[PBE+D3(BJ)] monoclinic WZrS2Te2 (No. 6): cell volume per atom = 23.4 Å³ per atom
[DFT-PBEsol] orthorhombic Fe-Pt-Ni compound Fe2PtNi (No. 65), -1% uniaxial strain along [001]: theoretical energy gap = 0.00 eV
[optB86b-vdW] orthorhombic W-Al compound WAl (No. 63): DOS within ~0.2 eV of E_F = 0.620 states/eV per atom, average Fermi velocity = 3.926 10⁵ m/s
[DFT-PBE] γ-titanium monoaluminide: cell volume per atom = 16.2 Å³ per atom
[DFT-r2SCAN] monoclinic cadmium mercury zinc sulfide (Cd3HgZn2S6) (No. 8): lattice parameter a = 15.01 Å, b lattice parameter = 4.028 Å, lattice parameter c = 9.680 Å, calculated density = 5.076 g/cm³, average nearest-neighbour interatomic distance = 2.422 Å, angle between the a and c axes of the conventional cell = 105.7 degrees
[MACE-MPA-0 (machine-learned potential)] CdZnSeTe (R3m): E_form = -0.51 eV/atom
[GFN1-xTB (tight binding)] tetragonal ordered Ga0.5Al0.5P (No. 115), -1.2% biaxial strain in the (110) plane: energy difference ΔE with respect to the unstrained lattice = 2.078 meV atom⁻¹, mean in-plane stress σ_∥ (positive = tensile) = -1.301 GPa
[DFT-PBEsol] Sc2GaAlO6 (R3): elastic modulus C33 = 252.7 GPa, elastic modulus C44 = 84.79 GPa, Hill-averaged Poisson ratio = 0.300, isotropic aggregate V_P = 8.152 km/s, transverse sound velocity v_t of the polycrystalline aggregate = 4.361 km/s, θ_D from the mean sound velocity = 668.6 K
[MACE-MPA-0 (machine-learned potential)] monoclinic sodium lead oxide (Na4PbO3) (No. 9): cell volume per atom = 18.0 Å³ per atom
[DFT-r2SCAN] cubic aluminium arsenide: cell volume per atom = 22.9 Å³ per atom [experiment: volume 22.67 Å³/atom (diffraction)]
[DFT-PBEsol] tetragonal Mn-Fe-Pt-Co compound MnFePtCo (No. 99) (remark: doubtful): DOS within ~0.4 eV of E_F = 0.961 states/eV per atom, maximum local spin moment = 3.162 μB
[DFT-PBE] tetragonal lanthanum oxide chloride (No. 129), +4.5% biaxial strain in the (100) plane: lattice parameter c = 7.300 Å, calculated density = 4.998 g/cm³, average nearest-neighbour interatomic distance = 2.655 Å, shortest O nearest-neighbour distance = 2.348 Å, distance from O to its farthest first-shell neighbor = 2.480 Å, ε_zz (z normal to the (100) plane) = -2.770 % [experiment: unstrained LaOCl (P4/nmm): a = 4.119, c = 6.883 Å (298 K), density 5.41 g/cm³]